First-principles data

formula	space group	experiment	theory	result
H5 Li4 Rh1	I4/mmm	H5 Li4 Rh1 (Cmcm): volume 7.78 Å³/atom (diffraction)	r²SCAN	V/N 8.3 A^3/atom
Cl1 Ta1 Te1	P31m	-	HSE	calculated VBM–CBM gap 0.82 eV